Calculated properties

| Formula | Symmetry | System | Functional | Remark | Result | lab value |
|---|---|---|---|---|---|---|
| orthorhombic AgCuFr2O4 | No. 38 | under uniaxial strain of +3% in the [100] direction | HSE06 | without LO-TO splitting | highest Γ-point phonon frequency 634 cm-1 | - |
| rhombohedral Nb3TiC3 | No. 160 | - | r²SCAN+SOC | - | DOS within ~0.2 eV of EF 0.548 states/eV per atom | - |
| L12 InNi3 | - | under uniaxial strain of +2.4% in the [001] direction | HSE06 | - | calculated energy gap 0.00 eV | unstrained InNi3 (P63/mmc): band gap 0 eV (a metal, no gap) |
| orthorhombic Sn2GaPtBa | No. 44 | - | PBEsol | - | DOS within ~0.2 eV of EF 0.382 states/eV per atom; G_Hill 26.78 GPa; Young's modulus (Voigt–Reuss–Hill average) 71.28 GPa; Poisson's ratio (Voigt–Reuss–Hill average) 0.331; longitudinal wave velocity of the polycrystalline aggregate 3.518 km/s; isotropic aggregate VS 1.769 km/s | - |
| tetragonal KScF4 | No. 123 | - | rev-vdW-DF2 | doubtful | electron band mass 3.25 m_e | - |
| orthorhombic SnSiO4 | No. 65 | - | PET-OMAD-S (machine-learned potential) | - | average volume per atom 9.9 Å3/atom | - |
| 1T-TiTe2 | - | under uniaxial strain of +1% in the [1-100] direction | LDA | - | DOS within ~0.2 eV of EF 0.517 states/eV per atom; average band velocity magnitude at EF 3.863 10⁵ m/s; E(ε) − E(0) 0.620 meV atom⁻¹; uniaxial stress σ (positive in tension) 0.770 GPa | - |
| tetragonal Zn2SSe | No. 122 | - | HSE06 | - | calculated energy gap 2.75 eV | - |
| NiY2SiO6 | R-3 | - | r2SCAN | - | formation energy from the elements -3.05 eV atom⁻¹ | - |
| trigonal ReSnS3Se | No. 156 | - | r2SCAN | doubtful: it includes the strain energy of another functional's geometry | formation energy from the elements -0.20 eV atom⁻¹ | - |
| monoclinic MgSiP2 | No. 8 | - | BEEF-vdW | - | average volume per atom 21.2 Å3/atom | MgSiP2 (I-42d): volume 20.65 Å³/atom (diffraction) |
| tetragonal Zn3AuNi2 | No. 123 | - | OFR2 | - | average volume per atom 12.8 Å3/atom | - |
| hexagonal AlAgTi | No. 194 | - | PBEsol | without LO-TO splitting | highest Γ-point phonon frequency 312 cm-1 | - |
| triclinic ScSnRbF6 | No. 1 | - | r2SCAN | doubtful | softest optical mode frequency at q = 0 (negative if unstable) 54.20 cm-1; one-third of the trace of the high-frequency dielectric tensor 2.454; directionally averaged long-wavelength refractive index 1.567 | - |
| monoclinic CuTi | No. 11 | in the unit cell of TiPt | PBEsol | - | calculated energy gap 0.00 eV | - |
| tetragonal Tl4HgCd3Cl4 | No. 121 | - | r²SCAN+SOC | - | DOS within ~0.4 eV of EF 0.100 states/eV per atom | - |
| rhombohedral SnRu2Mn | No. 166 | - | HSE06 | - | calculated energy gap 0.00 eV | - |
| monoclinic Pb4SrBaTe6 | No. 12 | under uniaxial strain of -1.2% in the [010] direction | r2SCAN | - | average volume per atom 36.8 Å3/atom | - |
| tetragonal YSrNO | No. 123 | in the unit cell of CaYNO | HSE12s | - | calculated energy gap 1.12 eV | - |
| rhombohedral MgSrC2O6 | No. 148 | -2% isotropic strain within the (0001) plane | HISS+SOC | - | calculated minimum direct band gap 8.390 eV | - |
| trigonal AlGa3PAs3 | No. 156 | -2% isotropic strain within the (0001) plane | HSE06 | - | out-of-plane strain ε⊥ for the (0001) orientation 0.806 % | - |
| B2 CoSi | - | under uniaxial strain of +0.5% in the [001] direction | HSE06 | - | softest optical mode frequency at q = 0 (negative if unstable) 275.4 cm-1 | - |
| trigonal Al2BAs3 | No. 156 | P = 1.5 GPa | PET-OMat-S (machine-learned potential) | - | average volume per atom 20.0 Å3/atom | - |
| MgTe | Fm-3m | - | GW (G0W0 from HSE06) | - | calculated energy gap 1.50 eV | MgTe (phase not stated): band gap 3.49 eV |
| monoclinic Sn2Mg3Te5 | No. 12 | - | r2SCAN | - | average volume per atom 29.0 Å3/atom | - |
| tetragonal Ca2LiNS | No. 123 | - | HLE17 | - | calculated minimum direct band gap 1.806 eV | - |
| tetragonal HfAsP | No. 129 | - | TM | - | formation energy from the elements -0.93 eV atom⁻¹ | - |
| Co2PdPt5 | I4/mmm | -1.2% uniaxial strain along [001] | r²SCAN+rVV10 | - | average volume per atom 14.2 Å3/atom | - |
| In3AlNP3 | Cm | +5.4% shear strain between [001] and [010] | GFN1-xTB (tight binding) | - | softest optical mode frequency at q = 0 (negative if unstable) 42.51 cm-1 | - |
| tetragonal Mo5W2V | No. 139 | - | HSE06 | - | bulk elastic modulus 288 GPa | - |
| tetragonal CaSrO2 | No. 123 | - | WC | doubtful: it includes the strain energy of another functional's geometry | ΔE relative to R-3m 24.14 meV atom⁻¹ | - |
| tetragonal PtSrGe3 | No. 107 | under uniaxial strain of +2.4% in the [001] direction | PET-MAD-S 1.6 (machine-learned potential) | - | E(ε) − E(0) 3.515 meV atom⁻¹; uniaxial stress σ (positive in tension) 2.269 GPa | - |